DFT results

purple plague (gold dialuminide) (Fm-3m, #225), uniaxial strain ε = +0.5% along [111] by optB88-vdW → computed VBM–CBM gap 0.00 eV; vs expt.: unstrained AuAl2 (Fm-3m): band gap = 0 eV (a metal, no gap)
WRu4Ir (Amm2, #38), uniaxial strain ε = -3.6% along [100] by revTPSS → volume per atom 13.6 Å³/atom
ordered InTe0.5S0.5 (Fmmm, #69) by PET-MAD-S 1.6 (machine-learned potential) → volume per atom 30.0 Å³/atom
arsenic(V) chloride (P21/c, #14) by PBE+D3(BJ) (remark: doubtful) → hole eff. mass (directional harmonic avg.) 3.743 m_e
Mg2YCAs (P4mm, #99) by DFT-PBEsol (remark: doubtful: it relaxed to a cell whose proportions differ from the given one's by over 8%; without LO-TO splitting) → highest Γ-point phonon frequency 625 cm-1
MoVN2 (P4/mmm, #123) by DFT-PBEsol → formation energy per atom -0.71 eV per atom
rhombohedral germanium(II) telluride by PET-OMAD-S (machine-learned potential) → formation energy per atom -0.10 eV per atom; vs expt.: formation enthalpy = -49.5 kJ/mol, or -0.2565 eV/atom (powder, 298 K)
Hf2Zr3S10, sheet, -2.4% biaxial strain in its plane by DFT-PBE → ionization energy 6.25 eV